* CoAu2Ag (Pmm2), +1.5% biaxial strain in the (001) plane: LDA net magnetic moment μ 0.44 μB/atom
* Cu4O3 (I41/amd), -3% biaxial strain in the (001) plane: WC net magnetic moment μ 0.00 μB/atom
* Sm2YCdZn4 (R-3m), -3% uniaxial strain along [0001]: PBE net magnetic moment μ 1.50 μB/atom
* Ge2VBiS5 (P3m1): r2SCAN net magnetic moment μ 0.22 μB/atom
* monoclinic CrCo2CuO4 (C2/m, #12), +1% (001) biaxial strain: PBEsol net magnetic moment μ 0.53 μB/atom
* wurtzite MnO, ferromagnetic order: LAK net magnetic moment μ 2.50 μB/atom
* orthorhombic FeNi (Pmmn, #59): PBEsol net magnetic moment μ 1.56 μB/atom; vs lab value: Fe0.5Ni0.5 (alloy, Fm-3m): saturation moment per atom = 1.69 μB (experimental value quoted from Swartzendruber et al.)
* tetragonal VErO4 (I-4m2, #119), same cell size and shape as ErNbO4: PBE net magnetic moment μ 0.50 μB/atom
* CsTiSSe (Pmm2): LDA net magnetic moment μ 0.21 μB/atom
* cubic FeMnSr2O6 (Fm-3m, #225), at p = 2.5 GPa: PBE net magnetic moment μ 0.70 μB/atom
* L10 CoNi (P4/mmm): PBEsol net magnetic moment μ 1.20 μB/atom; vs lab value: Co0.5Ni0.5 (alloy, Fm-3m): saturation moment per atom = 1.14 μB
* KNaFeF4 (I4mm): vdW-DF2 net magnetic moment μ 0.00 μB/atom
* hexagonal Co6Mn3Nb2Ta (P63mc, #186): PBE net magnetic moment μ 0.49 μB/atom
* tetragonal Au2Ti (I4/mmm, #139), (001) plane strained biaxially by +1.6%, remaining dimensions unchanged: PBE net magnetic moment μ 0.11 μB/atom
* monoclinic MnMgOS (Cm, #8), +3.6% axial strain in the [100] direction: r2SCAN net magnetic moment μ 0.00 μB/atom
* Fe3PdN (Pm-3m), +2.4% biaxial strain in the (001) plane, other dimensions held: PBE net magnetic moment μ 1.68 μB/atom